According to r2SCAN, MgPtPd2 [P4/mmm] (+1% biaxial strain in the (001) plane) has a volume per atom of 15 A^3/atom.

At the PET-MAD-S 1.6 (machine-learned potential) level, cubic SnGe₅N₈ [F4̄3m] ((001)-plane biaxial strain: -0.8%) shows a volume per atom of 10 A^3/atom.

At the GAM level, monoclinic Al₄N₃P [Cm] shows a volume per atom of 13 A^3/atom.

At the PET-OMat-S (machine-learned potential) level, tetragonal RbTl₃S₂ [P4̄m2] (pressurized to 0.5 GPa) shows a volume per atom of 34 A^3/atom.

At the HSE06 level, trigonal In₃NP₂ [P3m1] shows a volume per atom of 22 A^3/atom.

At the r2SCAN level, hexagonal BeNaP [P6₃/mmc] shows a volume per atom of 17 A^3/atom.

According to PBEsol, trigonal ZnCu₂Mg₃Si₂ [P3m1] has a volume per atom of 16 A^3/atom.

According to HSE06, cubic In₂AgLi [Fm3̄m] has a volume per atom of 20 A^3/atom.

In experiments on InAgSe2 (I-42d), the volume is 27.00 Å³/atom (diffraction). At the MS-PBEl level, chalcopyrite InAgSe₂ shows a volume per atom of 28 A^3/atom.

At the PBEsol level, tetragonal PtAuScMg [P4mm] shows a volume per atom of 17 A^3/atom.

According to rVV10, trigonal Sn₂ZrS₂Se₄ [P3̄m1] has a volume per atom of 26 A^3/atom.

According to PBEsol, RbScGeCl6 [P312] (-0.75% biaxial strain in the (10-10) plane) has a volume per atom of 31 A^3/atom.